* δ-AuSn: PBEsol DOS near EF (about ±0.2 eV) 0.335 states/eV per atom, Fermi-surface average of vF 11.28 10⁵ m/s
* FeCoPt2B4 (space group Pm): LDA shortest B nearest-neighbour distance 1.804 Å, largest B–ligand distance in the first coordination shell 2.247 Å
* tantalum diphosphide (space group C2/m): SevenNet-0 (machine-learned potential) mean atomic volume 16 Å^3/atom
* Ge2SbGaTe5 (space group P3m1), biaxial ε∥ = +1%, (0001) plane: rev-vdW-DF2 mean atomic volume 29 Å^3/atom
* ordered In0.5Al0.5As0.5Sb0.5 (space group Pmm2): PBE a 4.348 Å, lattice parameter b 4.397 Å, c-axis lattice parameter 6.206 Å, ρ 4.737 g/cm³, mean nearest-neighbour (NN) spacing 2.617 Å
* Na4Mg2CS2 (space group P4/mmm): PET-OMat-S (machine-learned potential) mean atomic volume 21 Å^3/atom
* CdPb3Cu2O6 (space group P4mm): rev-vdW-DF2 mean atomic volume 16 Å^3/atom
* elemental silicon: LDA mean atomic volume 20 Å^3/atom [expt.: volume = 20.02 Å³/atom (298 K, diffraction)]